Simulation summary

With SCAN0, we obtain for BaAg$_{2}$SnS$_{3}$Se (No. 1) a calculated E$_{g}$ of 2.00 eV. Calculations on the (11$\bar{2}$0) face of ZnMoF$_{6}$ (No. 148) (7.8 Å film) with r2SCAN yield a calculated E$_{g}$ of 0.00 eV. Calculations on the (110) surface of Sc5RuAu4 (P4/mmm) (9.3 Å film) with HSE06 yield a calculated E$_{g}$ of 0.00 eV. With HISS, we obtain for the (110) face of Ir$_{3}$Rh$_{5}$ (No. 123) (3.8 Å film) a calculated E$_{g}$ of 0.00 eV. Calculations on AuCoF6 (P-1) with PBEsol+DMFT yield a calculated E$_{g}$ of 1.35 eV. Calculations on the (100) surface of SrGaAlSe4 (P4/nbm) (11.5 Å film) with PBEsol yield a calculated E$_{g}$ of 2.00 eV. With r2SCAN, we obtain for the (110) face of VPdAu (No. 107) (3.9 Å film) a calculated E$_{g}$ of 0.00 eV. With HSE06, we obtain for the (11$\bar{2}$0) face of Ge$_{3}$Si$_{6}$C (No. 160) (7.5 Å film) (remark: doubtful) a calculated E$_{g}$ of 0.26 eV. With HISS+SOC, we obtain for CuSn$_{2}$ (No. 62) a calculated E$_{g}$ of 0.00 eV. With HISS, we obtain for a sheet of Nb2MoSe6 (C2/m) (2 layers) a calculated E$_{g}$ of 0.00 eV. Calculations on CaCo$_{2}$Si$_{2}$N (No. 139) with PBEsol+DMFT yield a calculated E$_{g}$ of 0.00 eV. With PBEsol0, we obtain for Ba2TiSnO6 (Fm-3m) a calculated E$_{g}$ of 5.28 eV. Calculations on In$_{2}$CuAu$_{3}$Sn$_{3}$ (No. 156) with HSE06 yield a calculated E$_{g}$ of 0.00 eV. Calculations on SrCuBi (No. 194) with PBEsol yield a calculated E$_{g}$ of 0.00 eV. With TM, we obtain for the (100) face of lutetium cobalt oxide perovskite (No. 62) (10.8 Å film) a calculated E$_{g}$ of 0.48 eV. With r²SCAN+SOC, we obtain for BaTeSe (Imm2) a calculated E$_{g}$ of 0.00 eV. With HSE06, we obtain for YRuCo2Ga4 (R-3m) a calculated E$_{g}$ of 0.00 eV. Calculations on ordered Mg$_{2}$Si$_{0.25}$Ge$_{0.75}$ (No. 221) with r2SCAN yield a calculated E$_{g}$ of 0.38 eV. Calculations on NpPd$_{2}$Si$_{2}$ (No. 139) with r²SCAN-L (remark: not the ground state) yield a calculated E$_{g}$ of 0.00 eV. With HISS, we obtain for the (110) face of MgRuNiGa (No. 216) (10.5 Å film) a calculated E$_{g}$ of 0.00 eV. With rev-vdW-DF2, we obtain for Rb2AgNbS4 (Fddd) a calculated E$_{g}$ of 2.23 eV. Calculations on the (100) face of EuAu$_{2}$Ge$_{2}$ (No. 139) (6.6 Å film) with HSE06 yield a calculated E$_{g}$ of 0.00 eV. Calculations on HfNbInC (P-3m1) with HSE06 yield a calculated E$_{g}$ of 0.00 eV. With HSE06, we obtain for SrPtAuSn2 (P4/nmm) a calculated E$_{g}$ of 0.00 eV. Calculations on Ba3Hf2ZrP6 (C2/m) with r2SCAN yield a calculated E$_{g}$ of 0.00 eV. Calculations on mercury(II) selenide (No. 8) with PBEsol yield a calculated E$_{g}$ of 0.00 eV. Experimentally, HgSe (F-43m) has a band gap of 0.0 eV (zero-gap material). Calculations on ordered Ta$_{0.25}$Nb$_{0.75}$Pt$_{2}$ (No. 71) with HSE06 yield a calculated E$_{g}$ of 0.00 eV. Calculations on a sheet of orthorhombic CuGeO3 (Pmma) (1 layer) with HSE06+D3(BJ) (remark: not the ground state) yield a calculated E$_{g}$ of 3.37 eV. Experiment gives bulk CuGeO3 (Pmma) an optical gap of 3.5 eV (roughly, at an unstated temperature, from the absorption edge). Calculations on the (101) surface of YHf4Ru5 (P4/mmm) (12.7 Å film) with N12 yield a calculated E$_{g}$ of 0.00 eV. Calculations on the (11$\bar{2}$0) face of C40 vanadium disilicide (5.3 Å film) with HISS yield a calculated E$_{g}$ of 0.00 eV. When bulk VSi2 (P6222) is measured, the band gap is 0 eV (a metal, no gap). With HSE06, we obtain for the (100) surface of Tb2BiO2 (I4/mmm) (5.8 Å film) a calculated E$_{g}$ of 0.00 eV. With HSE06, we obtain for Co2Pd4Ni5 (C2/m) a calculated E$_{g}$ of 0.00 eV.